Calculated properties

tetragonal LiAgGa₂Te₄ (I4̄, no. 82); r2SCAN; mean atomic volume 30.3 Å³ per atom
B1 yttrium mononitride, +1.5% [001] uniaxial strain; r2SCAN; mean atomic volume 14.8 Å³ per atom [experimental value: unstrained YN (Fm-3m): volume 14.50 Å³/atom (diffraction)]
BC8 silicon, under an applied pressure of 8 GPa; r2SCAN; mean atomic volume 17.0 Å³ per atom [experimental value: Si (Ia-3) at ambient pressure: volume 18.26 Å³/atom (diffraction)]
27R-silicon carbide, +1.5% [11̄00] uniaxial strain; SOGGA; mean atomic volume 10.4 Å³ per atom [experimental value: unstrained SiC (27-layer polytype, R3m): volume 10.34 Å³/atom (diffraction)]
orthorhombic ordered Cd₀.₄Hg₀.₆S₀.₆Se₀.₄ (Imm2, no. 44); PET-OMAD-S (machine-learned potential); mean atomic volume 26.4 Å³ per atom
Mg2Hg3SeTe4 (R3m); r2SCAN; mean atomic volume 33.6 Å³ per atom
Al5P2AsSb2 (R3m), -1% biaxial strain in the (0001) plane; HISS+SOC; mean atomic volume 23.7 Å³ per atom
CoAlF5 (Immm); MACE-MPA-0 (machine-learned potential); mean atomic volume 12.0 Å³ per atom
SrHg2In2 (I4/mmm); HSE06; mean atomic volume 27.4 Å³ per atom
cubic Y₃InN (Pm3̄m, no. 221); HSE06; mean atomic volume 22.1 Å³ per atom
Sr2Ca2MgCdAs2Sb2 (Cm); MS1; mean atomic volume 30.0 Å³ per atom
hexagonal Sc₄Al₃ (P6/mmm, no. 191); LDA; mean atomic volume 19.1 Å³ per atom
trigonal NbPt₃S₆Se₂ (P3m1, no. 156); rVV10; mean atomic volume 20.4 Å³ per atom
tetragonal TiCo₄Al₃ (I4/mmm, no. 139); PBEsol; mean atomic volume 11.6 Å³ per atom
tetragonal Ni₂AuGa (P4/mmm, no. 123), -1.2% biaxial strain parallel to (001); PBEsol; mean atomic volume 12.7 Å³ per atom
monoclinic Y₂H₂Se₃S (Pm, no. 6); MACE-MPA-0+D3(BJ) (machine-learned potential); mean atomic volume 22.9 Å³ per atom
CsK3AuCl3 (Pm-3m), -3% biaxial strain in the (111) plane; PBEsol; mean atomic volume 34.3 Å³ per atom
tetragonal germanium (Ge) (P4₃2₁2, no. 96), +1.5% biaxial strain parallel to (001); HSE06; mean atomic volume 21.2 Å³ per atom [experimental value: unstrained Ge (P43212): volume 20.45 Å³/atom (diffraction)]
tetragonal V₂NbNi (P4/mmm, no. 123); MACE-MPA-0 (machine-learned potential); mean atomic volume 14.3 Å³ per atom
rhombohedral Ta₂W₃Ru₂ (R3̄m, no. 166); LDA; mean atomic volume 15.2 Å³ per atom
monoclinic Ga₂Se₂S (Cm, no. 8); Hartree-Fock; mean atomic volume 29.4 Å³ per atom
cubic BaGa₂ (Fd3̄m, no. 227); r2SCAN; mean atomic volume 24.9 Å³ per atom
tetragonal ScZr₂MgN (P4/mmm, no. 123); HSE06; mean atomic volume 18.1 Å³ per atom
orthorhombic ordered Mg₀.₂₅Zn₀.₇₅Se₀.₅Te₀.₅ (Amm2, no. 38); PBEsol; mean atomic volume 26.1 Å³ per atom